First-principles data

ordered AlP0.5Sb0.5 (space group R3m, no. 160); HSEsol; calculated energy band gap 1.03 eV
Cr5Cu4Ge4 (space group I4/m); DFT-PBE; heat of formation 0.08 eV atom⁻¹
calcium magnesium iron hydride (CaMgFeH6) (space group F-43m, no. 216); DFT-PBE; calculated energy band gap 1.61 eV
tungsten tetraboride (space group Immm, no. 71), ε_biax = +0.75% in the (001) plane; DFT-PBEsol; average volume per atom 8.6 Å³/atom [experiment: unstrained WB4 (P63/mmc): volume 7.42 Å³/atom (diffraction)]
NaP2BiSe6 (space group P2_1, no. 4); DFT-PBE; average volume per atom 26.9 Å³/atom
strontium oxide (space group P6_3/mmc, no. 194), starting prototype: wurtzite; MS2 (remark: doubtful: it includes the strain energy of another functional's geometry); energy relative to the P63/mmc phase -12.16 meV per atom
GaAlN2O8 (space group C2), +1.6% biaxial strain in the (001) plane; SevenNet-0 (machine-learned potential); elastic strain energy 0.834 meV per atom; average in-plane stress (tensile positive) 0.736 GPa
Fe-Co-Ag compound Fe2Co3Ag3 (space group P4mm, no. 99); DFT-PBE; net spin moment 1.29 Bohr magnetons per atom
Ge2InSb3Te4Se4 (space group Cm, no. 8); DFT-r2SCAN; near-Fermi-level density of states (DOS, window half-width ≈ 0.4 eV) 0.207 states/eV per atom
Ti2CN (space group R-3m, no. 166); DFT-PBE; length of lattice vector a 3.030 Å; c-axis length 14.89 Å; ρ_calc 5.122 g/cm3; average nearest-neighbor distance 2.142 Å
karrooite (magnesium dititanate), ε_biax = -2% in the (100) plane; DFT-PBEsol (remark: doubtful); mh* (harmonic average over directions) 0.984 m_0
Co3Pt2Mn (space group P4/mmm); WC; net spin moment 1.14 Bohr magnetons per atom
ordered WSe1.5Te0.5 (space group P3m1, no. 156); DFT (LDA); mh* (harmonic average over directions) 1.053 m_0
palladium nickel germanide (PdNiGe) (space group P3m1, no. 156), ε_biax = -1.6% in the (0001) plane; DFT-PBEsol (remark: doubtful: it relaxed to a cell whose proportions differ from the given one's by over 8%); average volume per atom 13.4 Å³/atom
AlInO3 (space group R-3c); SCAN; mh* (harmonic average over directions) 5.017 m_0
GeSi2O6 (space group C2, no. 5), ε_biax = +0.5% in the (100) plane; rigid-ion Morse (force field); average volume per atom 13.9 Å³/atom
aluminum scandium indium nitride (Al2ScInN4) (space group I-4m2, no. 119); PBE+D2; calculated energy band gap 1.96 eV
hafnium carbide (space group Fm-3m, no. 225), lattice parameters set to TaC values; PBE+SOC; incompressibility 359 GPa [experiment: unstrained HfC (B1 NaCl, Fm-3m): bulk modulus 242 GPa (298 K)]
ordered Ge0.5Si0.5O2 (space group Cmmm, no. 65), (001) plane strained biaxially by +3%, remaining dimensions unchanged; PBEsol+D3(BJ); calculated minimum vertical band gap 2.251 eV
titanium niobium tantalum silicide (TiNbTa2Si8) (space group C222, no. 21), ε_biax = -2.4% in the (010) plane; DFT-PBE; average volume per atom 14.1 Å³/atom
ordered Hf0.75Zr0.25O2 (space group P-42m, no. 111), ε_biax = +1% in the (001) plane; DFT-PBEsol; average volume per atom 11.0 Å³/atom
perovskite-type GdRh3B, under +4.5% shear between [110] and [001]; DFT-PBEsol; near-Fermi-level density of states (DOS, window half-width ≈ 0.2 eV) 0.681 states/eV per atom; spin polarization near EF -0.10 %; highest spin magnetic moment among all atomic sites 6.805 μB; elastic strain energy 6.453 meV per atom; shearing stress 3.184 GPa
Sc2GeSiO7 (space group Cm, no. 8); MACE-MPA-0+D3(BJ) (machine-learned potential); average volume per atom 12.1 Å³/atom
copper aluminum ditelluride, ultrathin sheet; PW91; CBM depth below vacuum 3.61 eV
LiMg6CrO8 (space group P4/mmm); DFT-r2SCAN; net spin moment 0.19 Bohr magnetons per atom
Pb4SnSe4Te (space group R3m), -1.5% biaxial strain in the (0001) plane; rev-vdW-DF2 (remark: doubtful: the gap is so narrow that the bands may be crossed or inverted); calculated minimum vertical band gap 0.204 eV [experiment: unstrained Pb4SnSe4Te (alloy, Fm-3m): band gap 0.14 eV (300 K, handbook value)]
In6P5As (space group C222); DFT-PBEsol; maximum first-shell bond length around indium 2.613 Å
HgZnSTe (space group P3m1, no. 156); DFT-r2SCAN (remark: doubtful: the gap is so narrow that the bands may be crossed or inverted); calculated energy band gap 0.08 eV
SnMoTe4 (space group P3m1); DFT (LDA) (remark: doubtful: it includes the strain energy of another functional's geometry); heat of formation 0.03 eV atom⁻¹
Cd6S4SeTe (space group P3m1, no. 156); PBEsol+D3(BJ) (remark: doubtful: it includes the strain energy of another functional's geometry); heat of formation -0.54 eV atom⁻¹
tungsten ditelluride, ultrathin sheet; HSE06@PBE; calculated energy band gap 1.41 eV
LiAsCr4O8 (space group I-4m2, no. 119), ε_biax = -1% in the (001) plane; DFT-PBEsol; highest spin magnetic moment among all atomic sites 2.243 μB; elastic strain energy 1.160 meV per atom; average in-plane stress (tensile positive) -1.843 GPa